Calculated properties

W$_{3}$TaN$_{4}$ in Amm2, (001)-plane biaxial strain: +2% | DFT (PBE) | distance from nitrogen to the furthest atom in its first coordination sphere 2.270 Å | perpendicular strain ε$_{⊥}$ along the (001) normal -1.298 %
FeNi in Pm$\bar{3}$m | DFT (LDA) | magnetization M 1.69 Bohr magnetons per atom [experiment: Fe0.5Ni0.5 (alloy, Fm-3m): saturation moment per atom = 1.65 μB (magnetisation)]
KCr2Mn6O16 in P-1 | PBE+U | magnetization M 0.92 Bohr magnetons per atom
Al2O3 in R3m, -0.75% uniaxial strain along [11-20] | PET-MAD-S 1.6 (machine-learned potential) | cell volume per atom 9.0 A^3/atom [experiment: unstrained Al2O3 (R-3c): volume = 8.49 Å³/atom (diffraction)]